WMo3N4 in P-3m1, -1% biaxial strain in the (0001) plane | DFT-PBEsol | volume 10 Å³ per atom
CoNi₃Pt₂ in No. 8, under biaxial strain of +0.8% in the (100) plane | DFT-PBEsol | volume 12 Å³ per atom
GaAlP2 in P-4m2, +1.6% uniaxial strain along [100] | GFN1-xTB (tight binding) | volume 22 Å³ per atom
4H-SiC in P63mc, at 6 GPa | PBE+D4 | volume 10 Å³ per atom; vs experimental value: SiC (R3m) at ambient pressure: volume = 10.33 Å³/atom (diffraction)
Li2TaNbO6 in C2 | MACE-MPA-0 (machine-learned potential) | volume 13 Å³ per atom
ordered SbTe₀.₅Se₀.₅ in No. 166 | SevenNet-0 (machine-learned potential) (remark: doubtful: it relaxed to a cell whose proportions differ from the given one's by over 8%) | volume 29 Å³ per atom
HfSiO₄ (hafnium orthosilicate) in No. 14 | SevenNet-l3i5 (machine-learned potential) | volume 10 Å³ per atom; vs experimental value: HfSiO4 (I41/amd): volume = 10.73 Å³/atom (diffraction)
GeSi2O6 in C222, -0.5% biaxial strain in the (001) plane | DFT-PBEsol | volume 15 Å³ per atom
FeCo2 in P-3m1 | DFT-PBE | volume 11 Å³ per atom
Al₃AsP₂ in No. 156 | rSCAN | volume 21 Å³ per atom
BaP₂Pd₂ in No. 123, pressurized to 2 GPa | DFT (r2SCAN) | volume 20 Å³ per atom
MnP-type NiSi in Pnma | MACE-MPA-0 (machine-learned potential) | volume 12 Å³ per atom; vs experimental value: volume = 12.09 Å³/atom (diffraction)
Mo5Si3 in P63/mcm, -3% uniaxial strain along [0001] | MACE-MPA-0 (machine-learned potential) | volume 14 Å³ per atom; vs experimental value: unstrained Mo5Si3 (I4/mcm): volume = 14.17 Å³/atom (diffraction)
Pd₂Sb₂Sr in No. 139, pressurized to 8 GPa | TPSS | volume 22 Å³ per atom
CaSnO₃ (calcium tin oxide) in No. 148, -0.5% [0001] uniaxial strain | PET-OMAD-S (machine-learned potential) | volume 13 Å³ per atom; vs experimental value: unstrained CaSnO3 (R-3): volume = 13.29 Å³/atom (diffraction)
WSe3 in Pm-3m | SevenNet-l3i5 (machine-learned potential) | volume 31 Å³ per atom
ε-indium monoselenide in No. 187 | revPBE+D3 | volume 30 Å³ per atom
Mo6PbSn in Pm-3 | DFT-PBE | volume 17 Å³ per atom
Ru4Rh in I4/mmm | DFT-PBE | volume 14 Å³ per atom
CaCdMo₂O₈ in No. 82, under biaxial strain of -0.5% in the (100) plane | DFT-PBEsol | volume 12 Å³ per atom
Cd₃Y in No. 225 | DFT-PBE | volume 23 Å³ per atom; vs experimental value: volume = 25.45 Å³/atom (diffraction)
Ba₂BiO₆Ta in No. 12 | MACE-MPA-0 (machine-learned potential) | volume 16 Å³ per atom
Al₂Bi₃In₂P in No. 25 | DFT-PBE | volume 33 Å³ per atom
InGaO3 in R3c | PET-OMAD-S (machine-learned potential) | volume 11 Å³ per atom; vs experimental value: InGaO3 (P63/mmc): volume = 11.42 Å³/atom (diffraction)
rock-salt tin(II) telluride, under biaxial strain of +1.5% in the (0001) plane | PET-OMat-S (machine-learned potential) | volume 33 Å³ per atom; vs experimental value: unstrained SnTe (Fm-3m): volume = 31.45 Å³/atom (diffraction)
Ba₂O₆PbZr in No. 123, +2% [110] uniaxial strain | DFT-PBEsol | volume 15 Å³ per atom
delta-gallium(II) selenide in No. 186, under biaxial strain of -1.2% in the (0001) plane | r2SCAN+D3(BJ)-ATM | volume 24 Å³ per atom; vs experimental value: unstrained GaSe (P63mc): volume = 24.41 Å³/atom (diffraction)
LiAgTa2O6 in R3, -1% biaxial strain in the (0001) plane | DFT-PBE | volume 12 Å³ per atom
Fe₆GdSi₆ in No. 191 | PBE+U | volume 13 Å³ per atom
KLaO₆Zr₂ in No. 38 | DFT-PBE | volume 15 Å³ per atom
YAlO₃ (yttrium orthoaluminate) in No. 140 | MACE-MPA-0 (machine-learned potential) | volume 10 Å³ per atom; vs experimental value: YAlO3 (P63/mmc): volume = 12.34 Å³/atom (diffraction)
AgF₆Na₅ in No. 10, +1.6% [100] uniaxial strain | DFT-PBE | volume 14 Å³ per atom